Simulation summary

| compound | symmetry | system | method | remark | result | experiment |
|---|---|---|---|---|---|---|
| Hf2VRh | Cmmm | - | DFT (PBEsol) | - | DOS near EF (about ±0.4 eV) 1.021 states/eV per atom; spin polarization near EF -16.47 %; largest atomic spin magnetic moment 1.008 μ_B | - |
| CsBiF6 | R-3 | - | DFT (PBE) | doubtful | softest optical mode frequency at q = 0 (negative if unstable) 32.99 1/cm | - |
| α-MnSO4 | - | uniaxial strain ε = +2.4% along [010] | DFT (PBE) | - | cell volume per atom 12.7 Å3/atom | unstrained MnSO4 (Cmcm): volume = 12.09 Å³/atom (diffraction) |
| Sb3N5 | Cmcm | - | PET-OMat-S (machine-learned potential) | - | cell volume per atom 14.1 Å3/atom | - |
| VPtS4 | P2/m | at 6 GPa | DFT (PBE) | - | magnetization M 0.19 μB/atom | - |
| PbAl2HfO6 | R32 | - | RPBE | doubtful: it includes the strain energy of another functional's geometry | formation energy -2.26 eV per atom | - |
| tetradymite-type Sb2SeTe2 | R-3m | biaxially strained by -0.8% in the (0001) plane | r²SCAN+D3(BJ) | - | total energy per atom referenced to zero strain 1.123 meV/atom; direction-averaged in-plane stress σip (positive for tension) -0.701 GPa | - |
| Mg4Hg4S5Se3 | R3m | - | PET-OMat-S (machine-learned potential) | - | bulk modulus B 48 GPa | - |
| Ca2ZrTiO6 | P4/mmm | - | revTPSS | - | calculated energy band gap 1.77 eV | - |
| La4Y2O9 | C2/m | - | LAK | - | average electron effective mass 1.31 m₀ | - |
| CuIn | P4/mmm | - | DFT (PBE) | - | DOS near EF (about ±0.2 eV) 0.366 states/eV per atom | - |
| WPF | P-6m2 | at 2 GPa | PBE+D3(BJ) | - | cell volume per atom 14.3 Å3/atom | - |
| KNaNiF5 | C2/m | - | DFT (r2SCAN) | - | largest atomic spin magnetic moment 2.160 μ_B | - |
| In3P2As | I-4m2 | - | GFN1-xTB (tight binding) | - | softest optical mode frequency at q = 0 (negative if unstable) 36.74 1/cm | - |
| HfZrC2 | P4/mmm | uniaxial strain ε = -2.4% along [001] | DFT (PBEsol) | - | softest optical mode frequency at q = 0 (negative if unstable) 194.3 1/cm | - |
| In3Ga2NSb4 | R3m | - | PET-OMAD-S (machine-learned potential) | without LO-TO splitting | highest optical phonon frequency at Γ 566 1/cm | - |
| GeBi2Sb2Te7 | P-3m1 | biaxially strained by +0.5% in the (0001) plane | rev-vdW-DF2 | - | cell volume per atom 32.5 Å3/atom | - |
| LiLu4InS8 | F-43m | - | hybrid DFT (HSE06) | - | calculated energy band gap 1.80 eV | - |
| MgMnOS | Cm | uniaxial strain ε = +3.6% along [100] | B3LYP | - | largest atomic spin magnetic moment 4.348 μ_B | - |
| Cu2Te | I41/amd | - | revPBE+D3 | doubtful | DOS near EF (about ±0.2 eV) 0.022 states/eV per atom | - |
| Ga5AlP6 | P3m1 | - | GFN1-xTB (tight binding) | - | cell volume per atom 22.4 Å3/atom | - |
| Sr2TiPbO6 | Amm2 | at 3 GPa | DFT (PBE) | - | first-shell Sr bond distance (max.) 2.953 Å; relative volume change -3.162 % | - |
| Sn5Ge3 | P-43m | - | DFT (r2SCAN) | - | Hill-averaged Poisson ratio 0.241; empirically predicted hardness HV 4.792 GPa; longitudinal wave speed cL in a polycrystal 4.099 km s⁻¹; polycrystalline transverse sound velocity 2.394 km s⁻¹; Debye temperature (elastic) 253.2 K | - |
| TaCrMo2N4 | P-6m2 | uniaxial strain ε = -2.25% along [11-20] | DFT (PBEsol) | - | mean transverse normal strain 0.513 % | - |